Calculated properties

[PBE+D3(BJ)] WReS2Se2 [Pm]: shortest S nearest-neighbour distance = 2.363 Å, maximum distance from S to its first-shell neighbors = 2.443 Å
[PBEsol] Cs2PtBr6 (cesium hexabromoplatinate) [Fm-3m] (remark: doubtful): direction-averaged hole mass mh (harmonic mean) = 1.140 m₀
[PBE] gallium aluminum phosphide GaAlP2 [P3m1], -1.6% uniaxial deformation along [0001]: effective mass of electrons = 0.16 m₀
[HSE06@PBE] BaSiN2 [R3m], using the PbSiN2 cell parameters: calculated band gap Eg = 1.37 eV; vs experimental value: unstrained BaSiN2 (Cmce): optical gap 4.1 eV (roughly, at an unstated temperature)
[r²SCAN] Hf5CuSn3 [P63/mcm]: mean density of states in a window of roughly ±0.4 eV centred on EF = 0.675 states/eV per atom
[rev-vdW-DF2] SnGeO2 [P4/nmm], (001)-plane biaxial strain: +3%: lattice parameter a = 3.840 Å, lattice parameter c = 9.060 Å, mass density = 5.551 g/cm³, mean nearest-neighbour distance = 2.194 Å, shortest O nearest-neighbour distance = 2.141 Å, maximum distance from O to its first-shell neighbors = 2.247 Å
[rev-vdW-DF2] Ge2Si3C3Sn2 [R3m]: mean density of states in a window of roughly ±0.2 eV centred on EF = 0.152 states/eV per atom
[PBEsol] W2GeSiO8 [P3m1]: calculated band gap Eg = 0.00 eV
[PBE] LaSnAlTiO6 [F-43m]: calculated band gap Eg = 1.99 eV
[PBE+D3(BJ)] Ga4TeSe3 [P3m1], -0.5% uniaxial deformation along [0001]: lattice parameter a = 3.859 Å, lattice parameter c = 15.88 Å, mass density = 5.215 g/cm³, mean nearest-neighbour distance = 2.486 Å, shortest Ga nearest-neighbour distance = 2.435 Å, maximum distance from Ga to its first-shell neighbors = 2.620 Å
[GFN1-xTB (tight binding)] Al6PAs5 [P3m1]: bulk modulus = 68 GPa
[PET-OMat-S (machine-learned potential)] AgCu2Ga [F-43m]: lowest q = 0 optical phonon frequency ν_opt (minus sign if imaginary) = 120.0 cm-1
[PBEsol] monoclinic zirconia [P21/c]: Voigt–Reuss–Hill shear modulus = 90.96 GPa, E_VRH = 233.9 GPa, VRH Poisson's ratio = 0.286, speed of sound (longitudinal, polycrystalline) = 7.191 km s⁻¹, speed of sound (shear waves, polycrystal) = 3.938 km s⁻¹; vs experimental value: shear modulus 96.3 GPa (monoclinic, polycrystal, 298 K), Young's modulus 250 GPa (monoclinic), Poisson's ratio 0.3 (monoclinic, ceramic); ZrO2 (phase not stated): longitudinal speed of sound 7020 m/s (ceramic, sample density 5.70 g/cm3), transverse speed of sound 3660 m/s (ceramic, sample density 5.70 g/cm3)
[PBE] Ti4CN3 [C2/m], (010)-plane biaxial strain: +2%: lattice parameter a = 10.22 Å, b-axis lattice constant = 2.984 Å, lattice parameter c = 5.330 Å, mass density = 5.093 g/cm³, mean nearest-neighbour distance = 2.137 Å, shortest Ti nearest-neighbour distance = 2.135 Å
[PBEsol] SnSiO4 [Cmmm]: lattice parameter a = 6.275 Å, b-axis lattice constant = 6.437 Å, lattice parameter c = 2.956 Å, mass density = 5.862 g/cm³, mean nearest-neighbour distance = 1.839 Å
[PBE+D3(BJ)] WSeTe [P-6m2]: calculated band gap Eg = 0.73 eV
[r2SCAN0] Rb2Mg8YLuSb8 [C2/m], +2% biaxial strain in the (001) plane, other dimensions held: calculated band gap Eg = 1.79 eV
[PBE] magnesium aluminum tantalum oxide Mg2AlTaO6 [Fm-3m] (remark: doubtful): direction-averaged hole mass mh (harmonic mean) = 1.438 m₀
[PBEsol] Sn4S5Se3, freestanding sheet, +4.8% equibiaxial in-plane strain: mean nearest-neighbour distance = 2.647 Å, separation of the outermost nuclei along the surface normal = 3.224 Å, shortest Sn nearest-neighbour distance = 2.607 Å, maximum distance from Sn to its first-shell neighbors = 2.751 Å
[PBE] InP [P63mc], on the lattice of InAs (remark: without LO-TO splitting): ω_max(Γ) = 269 cm-1; vs experimental value: InP (F-43m): highest zone-centre phonon 304 cm⁻¹ (at room temperature, by Raman scattering, on a single crystal)
[SevenNet-l3i5+D3(BJ) (machine-learned potential)] tin zinc oxide SnZnO2 [P4mm] (remark: without LO-TO splitting): ω_max(Γ) = 579 cm-1
[HSE06@PBE] gallium aluminum nitride Ga2AlN3 [P3m1], at 4 GPa: calculated band gap Eg = 3.85 eV; vs experimental value: Ga2AlN3 (alloy, P63mc): band gap 4.09 eV (film, photoluminescence peak)
[HSE06] SnTiSi2O8 [Pmmm], using the SnGeSi2O8 cell parameters: calculated band gap Eg = 3.12 eV
[PBEsol] Mn2ReCSn [P4/mmm], -0.5% biaxial strain in the (001) plane: net magnetization = 0.52 Bohr magnetons per atom